Simulation summary

| formula | space group | method | remark | result | measured |
|---|---|---|---|---|---|
| KCuCr2S4 | C2 | r2SCAN | the magnetic order is undecided | maximum local moment m_max 2.82 μB; saturation magnetisation μ_0M_s 0.49 T; E(lowest non-FM order) − E(FM) 0.0 meV per magnetic atom | - |
| RbBiO2 | R-3m | HSE06 | - | calculated band gap 1.68 eV | - |
| MgZr2N2Cl4 | P-3m1 | r²SCAN+rVV10 | - | total magnetic moment per atom 0.00 Bohr magnetons per atom | - |
| MgNiGe2O6 | C2/c | r²SCAN+U | - | total magnetic moment per atom 0.00 Bohr magnetons per atom | - |
| NaVO2 | R-3m | r²SCAN+U | - | current spin polarization along the optimal direction 0.0 %; maximal altermagnetic spin-splitting energy 0.00 eV; average altermagnetic spin splitting 0.000 eV | - |
| WICl3 | Cmmm | HSEsol | - | calculated Eg (direct) 0.60 eV; volumetric mass density 4.95 g/cm³; ΔE vs. competing phases 28 meV atom⁻¹ | - |
| monoclinic Rb2KScF6 | - | r2SCAN | - | mean energy of the filled rubidium p states -6.79 eV; energy of the F p band bottom relative to the Rb p band top 5.20 eV | - |
| Cr2GeS4 | Ima2 | r2SCAN | - | cell volume per atom 18.7 Å^3/atom | - |
| Bi2Si2O7 | P-1 | r2SCAN | - | enthalpy of formation -2.27 eV per atom | - |
| RbAlSiO4 | P6_3 | PBE | - | cell volume per atom 15.7 Å^3/atom | - |
| Li2FeS2 | C2/m | r2SCAN | - | volumetric mass density 2.89 g/cm³; ΔE vs. competing phases 121 meV atom⁻¹; atomisation energy per atom 3.75 eV per atom | - |
| TaSiB | Cmcm | r2SCAN | - | total magnetic moment per atom 0.00 Bohr magnetons per atom | - |
| NaTl2CrF6 | Fm-3m | PBE | - | maximum local moment m_max 2.38 μB; saturation magnetisation μ_0M_s 0.22 T; E(lowest non-FM order) − E(FM) 0.0 meV per magnetic atom | - |
| fluorite-type SrF2 | - | r2SCAN | - | cell volume per atom 16.2 Å^3/atom | volume 15.54 Å³/atom (diffraction) |
| GdIrSi | Pnma | r2SCAN | - | volumetric mass density 11.50 g/cm³; ΔE vs. competing phases 10 meV atom⁻¹; atomisation energy per atom 6.33 eV per atom; N(EF) 0.33 per eV per atom | - |
| CsNaCuS3 | C2 | r2SCAN | - | total magnetic moment per atom 0.00 Bohr magnetons per atom | - |
| Y2Au2InBi | I-42d | PBE | - | enthalpy of formation -0.79 eV per atom | - |
| Cs2CuInBr6 | R-3m | r²SCAN+rVV10 | - | cell volume per atom 31.4 Å^3/atom | - |
| GdCuAs2 | P2_1/m | r2SCAN | - | volumetric mass density 8.05 g/cm³; atomisation energy per atom 4.33 eV per atom; N(EF) 0.17 per eV per atom | - |
| WNiSi | Pnma | r2SCAN | - | shear modulus 110.2 GPa; elastic modulus 290 GPa | - |
| Gd8C4Br3 | R-3m | r²SCAN+rVV10 | - | maximum local moment m_max 7.06 μB; saturation magnetisation μ_0M_s 0.00 T; modulus of the electron spin polarization P(EF) 0.0 %; E(lowest non-FM order) − E(FM) -19 meV per magnetic atom | - |
| LiBa3N | P63/mmc | r2SCAN | - | cell volume per atom 41.0 Å^3/atom | - |
| 2H-MoSe2 | P6_3/mmc | HSE06 | - | calculated band gap 1.39 eV | band gap 1.1 eV (2H, indirect) |
| CsLa2I5 | I4/mcm | HSE06+D3 | - | total magnetic moment per atom 0.00 Bohr magnetons per atom | - |